Simulation summary

## ZnCN2 (C2), As_{N}, 1 in 16
r2SCAN+rVV10 results
theoretical widest gap near the Fermi level: 2.998 eV
theoretical gap between filled and empty levels: 2.998 eV
experiment: undoped ZnCN2 (I-42d): band gap 4.32 eV (indirect gap)

## MgSc4AgZn2 (C2/m)
r²SCAN results
density of states within about 0.4 eV of the Fermi level: 0.772 states/eV per atom